Simulation summary

[PBEsol] Eu2O2Se (space group P-3m1): net magnetic moment μ = 2.40 Bohr magnetons per atom
[r2SCAN] PtNiGd2Cd2Ge4 (space group C222): net magnetic moment μ = 1.41 Bohr magnetons per atom
[MS1] CoLaSi2 (space group Cmcm): net magnetic moment μ = 0.13 Bohr magnetons per atom
[HSE06] Cu2NiRh (space group Pmm2): net magnetic moment μ = 0.46 Bohr magnetons per atom
[MS2] Ti3WN4 (space group Pmm2): net magnetic moment μ = 0.23 Bohr magnetons per atom
[HSE06] ZnMn3S2Te2 (space group Pm), applied [001]–[010] shear of +1.2%: net magnetic moment μ = 0.00 Bohr magnetons per atom
[PBEsol+SOC] NdCsS2 (space group P63/mmc), -3% (0001) biaxial strain: net magnetic moment μ = 0.74 Bohr magnetons per atom
[HSE06] Ga2CoRh3 (space group P-3m1): net magnetic moment μ = 0.46 Bohr magnetons per atom
[r²SCAN+D3(BJ)] β-titanium(III) bromide (remark: doubtful: the k-mesh, or the interpolation on it, may be too coarse): net magnetic moment μ = 0.04 Bohr magnetons per atom
[AM05] AuMn3N (space group P-4m2): net magnetic moment μ = 0.00 Bohr magnetons per atom
[PBEsol] diruthenium trisilicide (space group I4/mmm): net magnetic moment μ = 0.12 Bohr magnetons per atom
[PBEsol] Co2FeAl (space group Fm-3m), +0.75% uniaxial strain along [111]: net magnetic moment μ = 1.23 Bohr magnetons per atom; vs observed: unstrained Co2FeAl (Fm-3m): saturation moment per atom 1.35 μB (polycrystal, 4.2 K, SQUID magnetometry)
[r2SCAN] InRh2Fe (space group R-3m), +1% (0001) biaxial strain (remark: not the ground state): net magnetic moment μ = 0.00 Bohr magnetons per atom
[WC] InPrSe2 (space group Amm2): net magnetic moment μ = 0.52 Bohr magnetons per atom
[r2SCAN] Mn4AlIn3 (space group I4/mmm): net magnetic moment μ = 1.80 Bohr magnetons per atom
[TM] Zn4FeMn (space group P4/mmm), +1.6% [100] uniaxial strain: net magnetic moment μ = 0.92 Bohr magnetons per atom
[r²SCAN+rVV10] Cs2KCuF6 (space group Fm-3m), -0.8% biaxial strain in the (111) plane: net magnetic moment μ = 0.20 Bohr magnetons per atom
[r2SCAN] NbAgCo3Ni (space group R3m): net magnetic moment μ = 0.70 Bohr magnetons per atom
[PBEsol] PtCuPd4Fe2 (space group Cmmm): net magnetic moment μ = 0.95 Bohr magnetons per atom
[PBEsol+SOC] CuC4N2H4Cl2 (space group C2/m): net magnetic moment μ = 0.08 Bohr magnetons per atom
[LDA] TiSc2Se4 (space group Cmmm), same cell size and shape as Sc2HfSe4 (remark: doubtful: the smearing may have much effect on the result): net magnetic moment μ = 0.03 Bohr magnetons per atom
[v2-sregTM] Pt5NiCr2 (space group I4/mmm): net magnetic moment μ = 0.82 Bohr magnetons per atom
[r²SCAN+rVV10+SOC] 2H-vanadium(IV) telluride: net magnetic moment μ = 0.33 Bohr magnetons per atom
[PBEsol] CuNi5 (space group P4/mmm): net magnetic moment μ = 0.46 Bohr magnetons per atom
[SOGGA11] D022 Pt3V (space group I4/mmm), -0.75% [110] uniaxial strain: net magnetic moment μ = 0.00 Bohr magnetons per atom; vs observed: unstrained Pt3V (I4/mmm): saturation moment per atom 0.025 μB (4.2 K, high-field magnetization to 150 kOe)
[HSE06] NiPrB2 (space group Amm2), same cell size and shape as PrNiC2: net magnetic moment μ = 0.67 Bohr magnetons per atom
[HSE06] Fe2TaZr (space group P4/mmm): net magnetic moment μ = 0.76 Bohr magnetons per atom
[r2SCAN] PtNiCoFe (space group Pmmm): net magnetic moment μ = 1.51 Bohr magnetons per atom; vs observed: PtNiCoFe (alloy, Fm-3m): saturation moment per atom 1.452 μB (50 K, isothermal magnetization)
[LDA+U] FeLiF4 (space group Cmmm), +0.8% [100] uniaxial strain: net magnetic moment μ = 0.00 Bohr magnetons per atom
[HSE06] cubic double perovskite MnSr2TeO6 (remark: not the ground state): net magnetic moment μ = 0.50 Bohr magnetons per atom
[LDA] ordered VS0.5SeTe0.5 (space group P3m1): net magnetic moment μ = 0.01 Bohr magnetons per atom
[r2SCAN] V2Mn3Al (space group Cmmm), +1.6% uniaxial strain along [100] (remark: doubtful): net magnetic moment μ = 0.68 Bohr magnetons per atom